Calculated properties

CsBi2 intermetallic [Fd-3m], Bi-site Pb (PbBi), 1 out of 16 by DFT-PBEsol -> mean density of states in a window of roughly ±0.4 eV centred on E_F 0.471 states/eV per atom
mercury barium copper oxide HgBa2CuO4 [P4/mmm], Hg-site Ag (AgHg), 1 out of 4 by DFT-PBEsol (remark: doubtful: it includes the strain energy of another functional's geometry) -> substitutional energy 0.41 eV
ordered AlAs0.5Sb0.5 [R3m], Al-site Sn (SnAl) (next to 3 As and 1 Sb), 1 out of 14 by vdW-DF2 -> calculated maximum bandgap in the neighbourhood of the Fermi energy 0.462 eV, calculated E_LUMO − E_HOMO 0.000 eV
Ba2SiGeO6 [P2_1] by DFT-r2SCAN -> calculated VBM–CBM gap 4.64 eV
B1 HfN by rev-vdW-DF2 -> mean density of states in a window of roughly ±0.4 eV centred on E_F 0.304 states/eV per atom
barium manganese oxide Ba2MnO3 [C2/c], (001) surface plane, 12.7-Å-thick slab by DFT-PBE (remark: not the ground state) -> highest spin magnetic moment among all atomic sites 3.679 μ_B
ordered Hf0.25Zr0.75 [P6_3/mmc], (0001) surface plane, 7.6-Å-thick slab by DFT-PBEsol -> mean nearest-neighbour distance 3.055 Å, slab thickness between the outermost nuclei 4.912 Å, shortest interatomic distance 3.046 Å
TaW2Mo3 intermetallic [Cmm2], (010) surface plane, 9.0-Å-thick slab by vdW-DF-cx -> electron work function 4.41 eV
hafnium titanium nitride HfTi2N3 [Immm], N-site P (PN) (site 2 of 2), 6.67% P doping by DFT-PBE -> cell parameter a 3.112 Å, lattice parameter b 4.436 Å, unit-cell parameter c 9.385 Å, average bond length at the dopant site (6 nearest neighbors) 2.373 Å, change in average atomic volume 3.994 %
potassium thallium titanium fluoride KTlTiF6 [P3m1] by AM05 -> hole effective mass m_h* harmonically averaged over directions 1.990 m0, ΔE_mix vs. P-3m1 K2TiF6 and P-3m1 Tl2TiF6 2.441 meV atom⁻¹
ordered In0.5Al0.5N [Pmn2_1], (100) surface plane, 9.9-Å-thick slab by WC -> electron affinity (EA) 4.24 eV
bismuth sulfide Bi2S3, two-dimensional structure by DFT-PBEsol -> ionization energy 5.90 eV
defect stannite ZnIn2Se4 [I-42m] by DFT-r2SCAN -> calculated maximum bandgap in the neighbourhood of the Fermi energy 1.259 eV, calculated E_LUMO − E_HOMO 1.259 eV [measured: ZnIn2Se4 (I-42m): band gap = 1.82 eV (film, 293 K, optical absorption)]
WMoS2Se2 [P3m1], Mo-site Re (ReMo), 1 out of 4 by SCAN -> calculated maximum bandgap in the neighbourhood of the Fermi energy 0.550 eV, calculated E_LUMO − E_HOMO 0.000 eV [measured: WMoS2Se2 (alloy, P63/mmc): optical gap = 1.74 eV (nanostructure, UV-Vis absorbance)]
ordered Ga0.25In0.75As [R3m], As-site Sb (SbAs) (site 3 of 4), 1 out of 16 by DFT-r2SCAN -> calculated E_LUMO − E_HOMO 0.000 eV
GeSiCSn [R3m] by DFT-PBE -> cell parameter a 3.769 Å, unit-cell parameter c 18.55 Å
cubic Mg2Si, (110) surface plane, 6.7-Å-thick slab by WC -> calculated VBM–CBM gap 0.00 eV [measured: bulk Mg2Si (Fm-3m): band gap = 0.77 eV (extrapolated to 0 K)]
Pt2GeSi [P21/m] by SevenNet-l3i5 (machine-learned potential) -> incompressibility 142 GPa
potassium silver selenide KAg3Se2 [C2/m], (100) surface plane, 15.1-Å-thick slab by PET-OMAD-S (machine-learned potential) -> surface energy γ 0.50 J/m2
Fe2SbAsS2 [Pc], (010) surface plane, 17.4-Å-thick slab by DFT (LDA) (remark: doubtful: it includes the strain energy of another functional's geometry) -> surface energy γ 1.37 J/m2
InGaAlAs3, (100) film, about 8 Å thick ({100} on the underlying tetragonal axes), with P for the outermost As by r2SCAN+D3(BJ) -> ionization energy 5.46 eV
Pt3ZnSO5 [Pm] by DFT-r2SCAN (remark: doubtful) -> hole effective mass m_h* harmonically averaged over directions 0.707 m0
beta-BiI [C2/m], Se substituting for I (site 2 of 2), 1 in 12 by DFT (LDA) -> calculated maximum bandgap in the neighbourhood of the Fermi energy 0.352 eV, calculated E_LUMO − E_HOMO 0.000 eV [measured: undoped BiI (C2/m): band gap = 0.09 eV (ARPES)]
TiSi2O6 [C222] by DFT-HSE06 -> calculated VBM–CBM gap 5.82 eV